We ran r²SCAN+U on CsLi3Ni10Te2O18 [No. 12] and found that its shear modulus is 33 GPa and its Young's modulus is 89 GPa. We ran HSE06 on SnMoO4F2 [No. 2] and found that its theoretical band gap is 4.21 eV. We ran r²SCAN+D4 on Hf3TiPoTe [No. 99] and found that its density is 10.25 g/cm³, its energy above competing phases is 22 meV/atom and its states at Fermi level is 0.55 per eV per atom. We ran PBEsol on LiZr3Ni2N [No. 227] and found that its energy of formation is -0.71 eV/atom. When Sc2ZrGe5Te [Pmmn] is calculated with r2SCAN, the shear modulus is 41 GPa and the Young's modulus is 97 GPa. We ran r2SCAN on Ti5O4 [No. 87] and found that its net moment is 0.00 μB/atom. When the (111) surface of Mo3Ir [Pm-3n] is calculated with PBEsol, the surface energy is 3.23 J/m2. We ran r2SCAN on Li14Zn12N13 [No. 1] and found that its theoretical band gap is 0.00 eV. We ran HSE06 on BeScAlO4 [Pnma] and found that its theoretical least direct gap is 5.44 eV. We ran r²SCAN+U on PbVO4 [No. 15] (element: O, face: (1 0 2)) and found that its energy of a vacancy of O in a face is 1.95 eV. We ran r²SCAN+U on Ag2MnTeO6 [No. 163] (remark: the magnetic order is undecided) and found that its net moment is 0.00 μB/atom. When the ScZrCu2As3(11-3) surface [No. 11] is calculated with r2SCAN, the surface energy is 0.71 J/m2. We ran r2SCAN on LaHfSbO6 [No. 149] and found that its net moment is 0.00 μB/atom. When La12BiMg6Pt4IrO36 [No. 2] is calculated with HSEsol, the energy of formation is -2.68 eV/atom. We ran r2SCAN on Zn2Ga2S5 [No. 5] and found that its density is 3.82 g/cm³, its energy above competing phases is 19 meV/atom and its cohesive energy is 3.49 eV/atom. We ran r²SCAN+U on NiTi3O8 [No. 65] and found that its theoretical least direct gap is 0.18 eV. We ran PBEsol on Ba13LaAcSn13O42 [No. 1] and found that its energy of formation is -2.35 eV/atom. When WC-type CrC [P-6m2] is calculated with r2SCAN, the shear modulus is 256 GPa and the Young's modulus is 622 GPa. Measurements on CdTe (F-43m) find a volume of 34.01 Å³/atom (diffraction). When CdTe (cadmium telluride) [No. 220] is calculated with r²SCAN+rVV10, the volume is 33.4 Å³/atom. When the PbY8Ta3O21(001) surface [No. 5] is calculated with r2SCAN (remark: may be polar), the surface energy is 1.22 J/m2. We ran band alignment in G0W0 (on r²SCAN's bands) on the (001) face of ZrW2O8 (zirconium tungstate) [No. 2] and found that its ionisation energy by G0W0 is 9.99 eV and its electron affinity by G0W0 at the most stable face is 6.76 eV. When La8Bi7O28(AsO4) [P2] is calculated with r2SCAN, the energy of formation is -2.19 eV/atom. When Ti5Al11 [No. 12] is calculated with r2SCAN, the energy of formation is -0.42 eV/atom. We ran r²SCAN+rVV10 on weberite cadmium pyroantimonate and found that its theoretical least direct gap is 1.54 eV. When the Ti2Ta3Hg2C4(0001) surface [No. 164] is calculated with r2SCAN, the surface energy is 0.89 J/m2. We ran r2SCAN on La2TeO6 (lanthanum orthotellurate) [No. 1] and found that its energy of formation is -2.72 eV/atom. When interstitial H in Ni4Cu2Be3Si3 [P21] is calculated with r2SCAN, the binding energy of one added H atom is -0.68 eV, the volume that one added H atom takes up is 3.2 Å³ and the change of the cell's net moment with one H atom added is 0.00 μB. Experimentally, CuGeO3 (Pmma) has a bulk modulus of 40 GPa. We ran r²SCAN+U on CuGeO3 (copper germanate) [No. 148] and found that its bulk modulus is 74 GPa. When CaGd3N4 [Pm-3m] is calculated with r2SCAN, the volume is 15.2 Å³/atom. When the MgCuGa2(110) surface [No. 123] is calculated with r2SCAN, the work function is 3.94 eV. We ran r2SCAN on CuSc15O16(SeO3)8 [No. 1] and found that its net moment is 0.00 μB/atom. We ran r2SCAN on Sr21Sm2O24 [No. 10] (remark: 4f moments left out) and found that its net moment is 0.00 μB/atom.